crystal  space group  method  lattice constant a [Å]  lattice constant b [Å]  lattice constant c [Å]  density [g/cm³]  mean distance to the nearest neighbour [Å]  shortest distance between two atoms [Å]  measured
η-AuSn4  Ccce  DFT-r2SCAN  6.490  12.03  6.534  8.748  2.891  2.891  a = 6.516 Å (298 K, Bond X-ray diffractometry, on the paper's own axes); AuSn4 (η, PtSn4 type, Aea2): density = 9.2 g/cm³